{"compound": "MgCu2SiS4", "space_group": "Pmn21", "system": "Te_Mg center, 1 out of 4", "method": "DD-RSH-CAM", "theoretical maximum gap around the Fermi energy [eV]": 2.472, "theoretical energy gap between occupied and unoccupied states [eV]": 2.472, "experiment": "undoped MgCu2SiS4 (Pmn21): band gap = 3.2 eV (powder, UV/Vis/NIR diffuse reflectance)"}
{"compound": "MnPdTe4", "space_group": "C2/m", "system": "(010) surface, 6.0 Å film", "method": "PBEsol", "average DOS within approximately ±0.2 eV of the Fermi level [states/eV per atom]": 0.585, "spin polarisation of the electronic states near the Fermi level [%]": -1.71, "largest single-site spin moment (m_max) [Bohr magnetons]": 3.832}
{"compound": "Sc2In2GaN5", "space_group": "Immm", "method": "BEEF-vdW", "remark": "doubtful: it includes the strain energy of another functional's geometry", "formation energy per atom [eV atom⁻¹]": -0.5}
{"compound": "SrHgAs2O7", "space_group": "P-1", "system": "N substituting for O (site 4 of 7), 1 in 28", "method": "PBEsol", "total spin moment ms of the cell [Bohr magnetons]": 1, "largest single-site spin moment (m_max) [Bohr magnetons]": 0.582}
{"compound": "SrMgO2", "space_group": "P3121", "method": "mBEEF", "theoretical band gap [eV]": 4.2}
{"compound": "HfTiPt2Se8", "space_group": "C2", "system": "two-dimensional structure, 1 monolayer", "method": "PET-OMAD-S+D3(BJ) (machine-learned potential)", "cleavage energy [J/m2]": 0.7}
{"compound": "L12 TiPt3", "space_group": "Pm-3m", "system": "Pb substituting for Ti, 1 in 8", "method": "rMS-RPBEl", "remark": "doubtful", "average DOS within approximately ±0.4 eV of the Fermi level [states/eV per atom]": 0.562}
{"compound": "La2Pd4AuSb3", "space_group": "C222", "system": "Cu substituting for Pd (site 2 of 3), 1 in 12", "method": "r2SCAN", "remark": "doubtful: it includes the strain energy of another functional's geometry", "substitution energy E_sub [eV]": 0.8}